DFT results

Task: estimate the r²SCAN result for Ag4TeSe5 (I4/m).
Answer: V/N 21.9 A^3/atom

Task: estimate the r²SCAN result for Mg$_{4}$Rh$_{3}$Zn (I4/mmm).
Answer: V/N 15.1 A^3/atom

Task: estimate the r²SCAN result for BiAlTeO$_{6}$ (P312).
Answer: V/N 12.4 A^3/atom

Task: estimate the r²SCAN result for selenospinel CuRh$_{2}$Se$_{4}$.
Answer: V/N 19.5 A^3/atom

Task: estimate the r²SCAN result for Nb4GaC2 (Cmcm).
Answer: V/N 13.9 A^3/atom

Task: estimate the r²SCAN result for Sc5Zr4N10 (C2/m).
Answer: V/N 12.2 A^3/atom

Task: estimate the PBEsol result for LaAuSb2 (P4/nmm).
Answer: V/N 25.3 A^3/atom
In the lab, it shows a volume of 25.66 Å³/atom (diffraction).

Q: What does r²SCAN give for RbCu2TaTe4 (Ama2)?
A: The V/N is 32.0 A^3/atom.

Q: What does r²SCAN give for CdSc2O4 (Pnma)?
A: The V/N is 11.7 A^3/atom.

Q: What does r²SCAN+rVV10 give for AgZn2InTe4 (I-42m)?
A: The V/N is 30.8 A^3/atom.

Task: estimate the r²SCAN+rVV10 result for NaUCl$_{6}$ (C2/m).
Answer: V/N 28.4 A^3/atom

Q: What does r²SCAN give for BaNdMn2O5 (P4/mmm)?
A: The V/N is 13.3 A^3/atom.

Task: estimate the r²SCAN result for BaGeN (P4/nmm).
Answer: V/N 22.3 A^3/atom

Task: estimate the r²SCAN result for antiperovskite Ca$_{3}$PbO.
Answer: V/N 22.6 A^3/atom
When Ca3PbO (Pm-3m) is measured, the volume is 22.77 Å³/atom (diffraction).

Task: estimate the r²SCAN result for NaCaPt2Ge (Cc).
Answer: V/N 20.4 A^3/atom

Q: What does PBEsol give for ScTi2Pb (Cmcm)?
A: The V/N is 20.4 A^3/atom.

Q: What does r²SCAN+rVV10 give for trirutile Cr$_{2}$WO$_{6}$?
A: The V/N is 10.3 A^3/atom.
When it is measured, the volume is 10.35 Å³/atom (diffraction).

Q: What does r²SCAN give for Mg$_{16}$CuC$_{24}$ (C2) (without spin polarization)?
A: The V/N is 11.0 A^3/atom.

Task: estimate the r²SCAN result for K2Cu4S3 (C2/m).
Answer: V/N 18.8 A^3/atom

Q: What does r²SCAN give for Ca$_{2}$Si$_{5}$N$_{8}$ (Cc)?
A: The V/N is 12.0 A^3/atom.

Task: estimate the r²SCAN result for Rb2CdSnTe4 (I-42m).
Answer: V/N 37.4 A^3/atom

Task: estimate the r²SCANh result for dysprosium orthoferrite (Pnma).
Answer: V/N 11.1 A^3/atom
Measurements on it find a volume of 11.31 Å³/atom (293 K, diffraction).

Task: estimate the r²SCAN+rVV10 result for scandium pyrogermanate (Fd-3m).
Answer: V/N 10.0 A^3/atom

Q: What does r²SCAN give for MgCd$_{2}$Te$_{3}$ (Cc)?
A: The V/N is 34.7 A^3/atom.